Calculated properties

rev-vdW-DF2 gives Sn substituting for Ge (next to 3 S) in Ge2SSe (Pmn21) (1 in 16) an a of 3.800 angstrom, a b-axis length of 10.86 angstrom, a cell parameter along the c axis of 4.375 angstrom, a ⟨d⟩ from the doped site to its 3 NNs of 2.676 angstrom and a volumetric strain based on volume per atom of 1.166 %.

rev-vdW-DF2 gives I at the S position (I_S) in ordered WS0.5Te1.5 (P3m1, #156) (1 of 4 replaced) an a of 3.465 angstrom, a cell parameter along the c axis of 13.89 angstrom, a ⟨d⟩ from the doped site to its 3 NNs of 2.790 angstrom and a volumetric strain based on volume per atom of 3.179 %.

In the lab, PtCu (R-3m) shows a = 2.7, c = 12.9 Å (L1_1 (rhombohedral, ordered)). In the lab, PtCu (rhombohedral mineral, R-3m) shows a density of 15.63 g/cm³ (calculated from X-ray cell). DFT (PBE) gives L11 PtCu an a of 2.736 angstrom, a cell parameter along the c axis of 13.00 angstrom, a theoretical density of 15.29 g cm⁻³, a ⟨d_NN⟩ of 2.681 angstrom and a minimum interatomic distance of 2.681 angstrom.

DFT-LDA predicts that AgLiS (Cmcm, #63) has an a of 4.544 angstrom, a b-axis length of 6.418 angstrom, a cell parameter along the c axis of 7.110 angstrom, a theoretical density of 4.704 g cm⁻³, a ⟨d_NN⟩ of 2.369 angstrom and a minimum interatomic distance of 2.351 angstrom.

PBE+D3(BJ) gives Cl at the S position (Cl_S) (next to 3 Hf) in HfZrS2Se2 (P3m1, #156) (1 of 8 replaced) an a of 3.661 angstrom, a cell parameter along the c axis of 11.87 angstrom, a ⟨d⟩ from the doped site to its 3 NNs of 2.664 angstrom and a volumetric strain based on volume per atom of -0.257 %.

PBE+D3(BJ) gives Al at the Sn position (Al_Sn) in SnPtSe4 (P-3m1, #164) (1 of 4 replaced) an a of 3.791 angstrom, a cell parameter along the c axis of 10.50 angstrom, a ⟨d⟩ from the doped site to its 6 NNs of 2.591 angstrom and a volumetric strain based on volume per atom of -3.083 %.

DFT (PBE) gives Sr2HfTiO6 (I4/m) an a of 5.671 angstrom and a cell parameter along the c axis of 8.131 angstrom.

PBE+D3(BJ) predicts that Sc3NSe3 (P-62m, #189) has an a of 6.656 angstrom and a cell parameter along the c axis of 3.559 angstrom.

DFT (PBE) gives SnC (R3m, #160) an a of 3.595 angstrom and a cell parameter along the c axis of 44.07 angstrom.

DFT (PBE) gives Co at the Ni position (Co_Ni) in NiCu2Al3 (P2/m, #10) (1 of 4 replaced) an a of 5.108 angstrom, a b-axis length of 4.162 angstrom, a cell parameter along the c axis of 7.229 angstrom, a ⟨d⟩ from the doped site to its 8 NNs of 2.524 angstrom and a volumetric strain based on volume per atom of -0.299 %.

PBE+D3(BJ) predicts that vanadium at the Mo position in ordered W0.5Mo0.5Se2 (P-6m2, #187) (+2.4% (0001) epitaxial strain, dopant fraction 1/4) has an a of 3.358 angstrom, a cell parameter along the c axis of 12.51 angstrom, a ⟨d⟩ from the doped site to its 6 NNs of 2.492 angstrom and a volumetric strain based on volume per atom of -1.050 %.

DFT (r2SCAN) gives C at the N position (C_N) (site 1 of 3) in ordered Hf0.25Ti1.75N (Amm2, #38) (1 of 8 replaced) an a of 6.134 angstrom, a b-axis length of 7.000 angstrom, a cell parameter along the c axis of 7.139 angstrom, a ⟨d⟩ from the doped site to its 6 NNs of 2.109 angstrom and a volumetric strain based on volume per atom of 0.756 %.

DFT (PBE) gives Hf2TaNbN4 (P3m1, #156) an a of 3.061 angstrom and a cell parameter along the c axis of 11.03 angstrom.

r2SCAN+D3(BJ) gives NbW3S7Se (P3m1, #156) an a of 3.223 angstrom and a cell parameter along the c axis of 24.78 angstrom.

DFT (PBE) predicts that Zn at the Al position (Zn_Al) in CsAlO2 (Fd-3m, #227) (1 of 8 replaced) has an a of 8.259 angstrom, a ⟨d⟩ from the doped site to its 4 NNs of 1.953 angstrom and a volumetric strain based on volume per atom of 1.927 %.

DFT (PBEsol) gives CdZnO2 (Pmn21) an a of 3.377 angstrom, a b-axis length of 6.084 angstrom, a cell parameter along the c axis of 5.320 angstrom, a theoretical density of 6.375 g cm⁻³, a ⟨d_NN⟩ of 2.015 angstrom and a minimum interatomic distance of 1.948 angstrom.

Experiment gives Co2B (I4/mcm) a = 5.016, c = 4.221 Å (C16 type). DFT (PBEsol) predicts that Co2B (I4/mcm, #140) has an a of 4.901 angstrom and a cell parameter along the c axis of 4.178 angstrom.

DFT (PBE) predicts that Cu at the Pt position (Cu_Pt) in TiPtSi (F-43m, #216) (1 of 8 replaced) has an a of 5.873 angstrom, a ⟨d⟩ from the doped site to its 8 NNs of 2.500 angstrom and a volumetric strain based on volume per atom of -1.127 %.

DFT (PBE) predicts that ordered InP0.5As0.5 (P-4m2, #115) has an a of 4.291 angstrom, a cell parameter along the c axis of 6.080 angstrom, a theoretical density of 4.976 g cm⁻³, a ⟨d_NN⟩ of 2.615 angstrom and a mean bond length at the In site for 4-fold coordination of 2.630 angstrom.

DFT (PBEsol) gives Nb2CN (R-3m, #166) an a of 3.128 angstrom, a cell parameter along the c axis of 15.33 angstrom, a theoretical density of 8.124 g cm⁻³, a ⟨d_NN⟩ of 2.187 angstrom and a minimum interatomic distance of 2.161 angstrom.

DFT (PBEsol) gives L11 PtPd (R-3m) an a of 2.746 angstrom and a cell parameter along the c axis of 13.54 angstrom.

DFT (r2SCAN) predicts that Mn substituting for Cu in stannite Cu2HgSnSe4 (I-42m) (12.5% Mn) has an a of 5.911 angstrom, a cell parameter along the c axis of 11.53 angstrom, a ⟨d⟩ from the doped site to its 4 NNs of 2.537 angstrom and a volumetric strain based on volume per atom of 2.018 %.

DFT (PBEsol) predicts that TiTaSi4 (F222, #22) has an a of 4.778 angstrom, a b-axis length of 8.252 angstrom and a cell parameter along the c axis of 8.562 angstrom.

When MoO2Br2 (Cc) is measured, a = 15.223, b = 3.906, c = 7.711 Å (295 K, on the paper's own axes). rev-vdW-DF2 gives MoO2Br2 (Cc, #9) an a of 15.54 angstrom, a b-axis length of 3.907 angstrom, a cell parameter along the c axis of 7.651 angstrom, a theoretical density of 4.243 g cm⁻³, a ⟨d_NN⟩ of 2.039 angstrom and a β (conventional cell) of 104.1 degrees.

DFT (PBEsol) predicts that Zr substituting for Nb in TaNbCN (R3m) (1 in 7) has an a of 3.135 angstrom, a cell parameter along the c axis of 15.40 angstrom, a ⟨d⟩ from the doped site to its 6 NNs of 2.258 angstrom and a volumetric strain based on volume per atom of 0.784 %.

DFT-LDA gives Ti at the Bi position (Ti_Bi) in Li2NbBiO6 (R3, #146) (1 of 4 replaced) an a of 5.238 angstrom, a cell parameter along the c axis of 13.91 angstrom, a ⟨d⟩ from the doped site to its 6 NNs of 1.965 angstrom and a volumetric strain based on volume per atom of -2.488 %.

DFT (PBEsol) gives Mo6InAs (Pm-3, #200) an a of 4.983 angstrom.

r2SCAN+D3(BJ) gives Mo3SnS8 (P-6m2) an a of 3.274 angstrom and a cell parameter along the c axis of 24.49 angstrom.

DFT (PBE) predicts that Ti3MoN2 (Imm2) (under -3% of biaxial strain in the (001) plane ({001} on the underlying tetragonal axes)) has an a of 4.042 angstrom, a b-axis length of 4.064 angstrom and a cell parameter along the c axis of 8.843 angstrom.

PBE+D3(BJ) gives HfPtS4 (C2/m, #12) an a of 12.61 angstrom, a b-axis length of 3.577 angstrom, a cell parameter along the c axis of 5.905 angstrom, a theoretical density of 6.884 g cm⁻³, a ⟨d_NN⟩ of 2.444 angstrom and a mean bond length at the Pt site for 6-fold coordination of 2.426 angstrom.

DFT (PBEsol) predicts that NaAgClBr (R3m, #160) has an a of 4.060 angstrom and a cell parameter along the c axis of 19.14 angstrom.

DFT (PBEsol) gives Cu at the Mg position (Cu_Mg) in Mg2Mn3AlSe8 (R-3m, #166) (1 of 4 replaced) an a of 7.488 angstrom, a cell parameter along the c axis of 18.34 angstrom, a ⟨d⟩ from the doped site to its 4 NNs of 2.403 angstrom and a volumetric strain based on volume per atom of -3.102 %.